Task: estimate the MACE-MPA-0 (machine-learned potential) result for CdGeO3 (space group R-3c).
Answer: average volume per atom 10.8 A^3/atom
When CdGeO3 (C2/c) is measured, the volume is 13.41 Å³/atom (diffraction).

Q: What does BEEF-vdW give for Re$_2$Sn$_3$Te$_{10}$ (space group P-3m1, trigonal)?
A: The average volume per atom is 30.9 A^3/atom.

Task: estimate the PBEsol result for Ta2Mn2Cr3Ru (space group Pmmm) (remark: doubtful).
Answer: average volume per atom 13.3 A^3/atom

Q: What does HSE06 give for Au$_3$Zn$_8$ (space group C2/m, monoclinic)?
A: The average volume per atom is 15.2 A^3/atom.

Q: What does CHGNet 0.3.0 (machine-learned potential) give for HfS (space group I41md)?
A: The average volume per atom is 17.3 A^3/atom.

Q: What does SCAN give for CsRbAgBi (space group Amm2, orthorhombic)?
A: The average volume per atom is 42.0 A^3/atom.

Task: estimate the PBEsol result for Sr$_3$CuRuO$_6$ (space group C2/c, monoclinic).
Answer: average volume per atom 13.5 A^3/atom

Task: estimate the HSE06 result for NbRuFeIn (space group F-43m).
Answer: average volume per atom 15.0 A^3/atom

Q: What does PET-OMat-S (machine-learned potential) give for YRuPt (space group Imma)?
A: The average volume per atom is 18.4 A^3/atom.

Q: What does BEEF-vdW give for YScSi (space group I4/mmm, tetragonal)?
A: The average volume per atom is 22.7 A^3/atom.

Task: estimate the LDA result for AuAl$_2$S$_3$I (space group Cm, monoclinic).
Answer: average volume per atom 22.7 A^3/atom

Q: What does PBEsol give for Zr$_2$WRu$_3$Si$_3$ (space group Amm2, orthorhombic) (-1.5% (001) biaxial strain)?
A: The average volume per atom is 14.7 A^3/atom.